Simulation summary

Within Stillinger-Weber (force field), Hg$_{7}$S$_{5}$Se$_{2}$ (I$\bar{4}$m2) is found to have a volume of 26 A^3/atom.
CaV$_{2}$O$_{6}$ (calcium metavanadate) (C2/m) (-0.5% uniaxial strain along [001]) was studied in SevenNet-l3i5 (machine-learned potential), where its volume equals 16 A^3/atom.
Within MACE-MPA-0 (machine-learned potential), ScBiAl$_{2}$O$_{6}$ (R3) (-0.8% uniaxial strain along [0001]) is found to have a volume of 11 A^3/atom.
Pa3Sb4 (I-43d) (+0.5% uniaxial strain along [110]) was studied in r2SCAN meta-GGA, where its volume equals 27 A^3/atom.
Within DFT (PBE), SrPtIn$_{2}$ (Cmcm) is found to have a volume of 25 A^3/atom.
AuSn$_{2}$Sb$_{2}$ (C222) (-1.5% uniaxial strain along [100]) was studied in r2SCAN meta-GGA, where its volume equals 26 A^3/atom.
Ta$_{2}$PdCoSi$_{4}$ (Pm) (at 3 GPa) was studied in DFT (PBEsol), where its volume equals 14 A^3/atom.
ordered In$_{0.75}$Ga$_{0.25}$N (P3m1) (-0.8% uniaxial strain along [0001]) was studied in DFT (PBE), where its volume equals 15 A^3/atom.
Within PET-OMAD-S (machine-learned potential), Al$_{2}$NP (P3m1) (+2.4% uniaxial strain along [1-100]) is found to have a volume of 15 A^3/atom.
Within DFT-LDA, ordered Si$_{0.125}$Ge$_{0.875}$ (P$\bar{4}$3m) is found to have a volume of 21 A^3/atom.
A15 Nb$_{3}$Ga was studied in DFT (PBEsol), where its volume equals 17 A^3/atom. When it is measured, the volume is 17.21 Å³/atom (diffraction).
Within DFT (PBEsol), Zn$_{4}$SiS$_{6}$ (Cc) is found to have a volume of 19 A^3/atom.